[r²SCAN] Lu3Fe4Ge4 (space group Immm, #71): density = 9.31 g/cm^3, ΔE vs. competing phases = 21 meV atom⁻¹, cohesive energy (E_coh) = 4.78 eV atom⁻¹, DOS at the Fermi level = 0.57 per eV per atom
[r2SCAN+rVV10] BiInSe3 (space group Pnma, #62), neutral bismuth vacancy (V_Bi), under bismuth-rich conditions: formation energy E_f = 2.91 eV
[r²SCAN] RhBiSb(11-1) surface (space group P21/c, #14): γ_surf = 0.97 J/m²
[r²SCAN] BaCdGeTe4(110) surface (space group Ama2, #40): IP = 5.41 eV
[r²SCAN] Ti4CO5(001) surface (space group C2/m, #12): γ_surf = 0.86 J/m²
[optB86b-vdW] Nb2Te (space group P4/nmm, #129): ΔE_f = -0.28 eV atom⁻¹
[r²SCAN] BaNi2Zn (space group Pmma): average volume per atom = 20.2 A^3/atom
[the study of adsorption in HSE06 (starting from r2SCAN's structures)] PbZn2GeN4(010) surface (space group Pmn21, #31): adsorption energy E_ads of CO calculated with the HSE06 hybrid functional = -1.37 eV
[r²SCAN] CaCu3S3 (space group R-3): ΔE_f = -0.86 eV atom⁻¹
[an optimally tuned hybrid with spin-orbit coupling] Cu3ScSe3 (space group R-3, #148): theoretical bandgap energy = 1.58 eV
[HSE06] ScVO4 (space group P2/c): theoretical bandgap energy = 3.53 eV [lab value: ScVO4 (I41/amd): optical gap 3.49 eV (77 K, lowest band of the luminescence excitation spectrum)]
[r2SCAN+U] MgNb8Mo7O32 (space group Cm, #8): elastic shear modulus = 77 GPa, Young's modulus of elasticity = 203 GPa
[the study of a defect (r2SCAN, against HSE06's band edges)] Ag3Cu3P2S8 (space group P1, #1), interstitial magnesium atom (Mg_i): E_f(defect) at E_F = (E_V + E_C)/2 for the most favorable chemical potentials = 3.21 eV, midgap interstitial formation energy E_form relative to the elemental phase = 0.28 eV
[r2SCAN+rVV10] Y2AgTe (space group Cmcm): density = 6.39 g/cm^3, ΔE vs. competing phases = 21 meV atom⁻¹, cohesive energy (E_coh) = 4.52 eV atom⁻¹, DOS at the Fermi level = 0.57 per eV per atom
[r²SCAN] FeB-type LaCu(001) surface: γ_surf = 1.04 J/m²
[r2SCAN+rVV10] β-GaS (space group P63/mmc, #194): theoretical bandgap energy = 1.86 eV [lab value: band gap 2.59 eV (beta polytype, hexagonal, 77 K)]
[r²SCAN] Hf3TcIn2 (space group P4/mmm, #123): bulk elastic modulus = 115 GPa
[r2SCAN+rVV10] Cd2ZnS3 (space group Cmc21): ΔE_f = -0.85 eV atom⁻¹
[the study of a defect (r2SCAN+rVV10, against HSE06's band edges)] ordered Sb2Se2.625S0.375 (space group P-1, #2), tin substituting for antimony (Sn_Sb): E_f(defect) at E_F = (E_V + E_C)/2 for the most favorable chemical potentials = 0.30 eV
[PBEsol] LiTa11Si24 (space group C2, #5): net magnetic moment μ = 0.00 Bohr magnetons per atom
[r2SCAN+rVV10] NdSe2 (space group P21/c, #14): ΔE_f = -1.92 eV atom⁻¹
[r2SCAN+U] LiTiVO4 (space group P43, #78): site magnetic moment (max.) = 1.48 μ_B, net magnetization = 0.00 T, FM stabilisation energy against the most favourable competing order = -5 meV per magnetic atom
[r²SCAN] Y3Co8Sn4 (space group P63mc, #186): ΔE_f = -0.27 eV atom⁻¹
[r2SCANh] Zn26AlS27 (space group F-43m, #216): theoretical bandgap energy = 0.00 eV